Q: What does Stillinger-Weber (force field) give for wurtzite ZnS (P6₃mc, no. 186)?
A: The mean atomic volume is 19.7 Å3/atom.
In experiments on it, the volume is 19.81 Å³/atom (diffraction).

Task: estimate the DFT (r2SCAN) result for copper zirconium sulfide (Cu₂ZrS₃) (Cm, no. 8).
Answer: mean atomic volume 17.7 Å3/atom

Q: What does MACE-MPA-0 (machine-learned potential) give for TiCoCu2 (P4/mmm)?
A: The mean atomic volume is 12.4 Å3/atom.

Q: What does PET-MAD-S 1.6 (machine-learned potential) give for gold antimonide (AuSb) (Fm3̄m, no. 225)?
A: The mean atomic volume is 23.3 Å3/atom.

Task: estimate the WC result for ZrFeP (Pnma).
Answer: mean atomic volume 13.7 Å3/atom

Q: What does hybrid DFT (HSE06) give for Tl₃PO₄ (P6₃, no. 173)?
A: The mean atomic volume is 21.5 Å3/atom.

Task: estimate the DFT-PBEsol result for V9Mo (C2/m).
Answer: mean atomic volume 13.2 Å3/atom

Task: estimate the AM05 result for Cs2P3 (Fmmm).
Answer: mean atomic volume 36.1 Å3/atom
When Cs2P3 (Fmmm) is measured, the volume is 35.29 Å³/atom (diffraction).

Q: What does hybrid DFT (HSE06) give for Sr4Ni2Pt6Si3Ge5 (Fmm2)?
A: The mean atomic volume is 18.7 Å3/atom.

Q: What does PET-MAD-S 1.6 (machine-learned potential) give for intermetallic CsMgBi (P4/nmm, no. 129)?
A: The mean atomic volume is 38.4 Å3/atom.

Task: estimate the MACE-MPA-0 (machine-learned potential) result for zirconium tantalum carbide (ZrTaC₂) (P4/nmm, no. 129).
Answer: mean atomic volume 12.1 Å3/atom

Task: estimate the DFT (r2SCAN) result for intermetallic Au₂Cu₄MgZn (C222, no. 21).
Answer: mean atomic volume 13.9 Å3/atom